IrPtB in Fddd by r2SCAN => mean atomic volume 12.8 Å³ per atom
ScRu2 in Fd-3m by r2SCAN => mean atomic volume 16.2 Å³ per atom
Nb2ZnC (niobium zinc carbide) in #194 by r2SCAN => mean atomic volume 14.5 Å³ per atom
Cu3SbS4 in P-43m by HSE06 => mean atomic volume 24.1 Å³ per atom; vs lab value: Cu3SbS4 (I-42m): volume = 19.55 Å³/atom (diffraction)